crystal, symmetry, case, method, remark, result, expt.
Sc2O3, "R-3c, no. 167", wavelength: 589, HSE06, -, refractive index at 589 nm on HSE06's bands 1.98; birefringence at 589 nm on HSE06's bands 0.054, -
CuMnBr4, I-4, wavelength: 193, HSE06, -, refractive index at 193 nm on HSE06's bands 2.10; birefringence at 193 nm on HSE06's bands 0.115, -
MnFe4Ga, "P-1, no. 2", -, r2SCAN, -, width of the hyperbolic range of photon energy 0.00 eV; chroma C* 4; lightness L* 78; redness a* 1; yellowness b* 4; least plasma energy over polarisations 4.18 eV, -
perovskite NdRhO3, "Pnma, no. 62", -, HSE06, 4f levels left out, theoretical least direct gap 2.29 eV, -
ScZrOs2, Fm-3m, -, r2SCAN, -, plasma energy in r2SCAN 6.25 eV; resistivity at 300 K of a square wire 8 nm wide in r2SCAN 14.8 μΩ cm; phonon-limited resistivity at 77 K by Ziman's formula in r2SCAN 0.74 μΩ cm; Drude lifetime of the electrons at 300 K in r2SCAN 25.1 fs; rise of the phonon-limited resistivity with temperature at 300 K 0.367 % per K; ratio of the highest to the lowest resistivity by direction in r2SCAN 1.00, -
Fe2GeO4, "Fd-3m, no. 227", -, r2SCAN+U, -, volume 10.7 Å³/atom, volume = 10.63 Å³/atom (diffraction)
Hg2GeSe4, "I-4, no. 82", (001) slab, r2SCAN+rVV10, -, surface energy 0.38 J/m2, -
TaNb3C4, "Cmmm, no. 65", (010) slab, r2SCAN, -, surface energy 1.54 J/m2, -
beta-Si3N4, "P6_3/m, no. 176", (11-20) slab, r2SCAN, -, ionization potential 5.22 eV, -
LiLaW2O8, P-1, -, r2SCANh, -, formation energy -2.73 eV/atom, -
Cu2WO4, "P-1, no. 2", -, r2SCAN's bands fitted to HSE06's (with spin-orbit coupling), -, "band gap of the bands used, in HSE06 with spin-orbit coupling 2.58 eV", -
AgCdInPo3, "Cm, no. 8", -, Boltzmann equation in r2SCAN+rVV10, -, "mean width of the phonons, as a share of their frequency, at 300 K by the Boltzmann equation in r2SCAN 9.83 %", -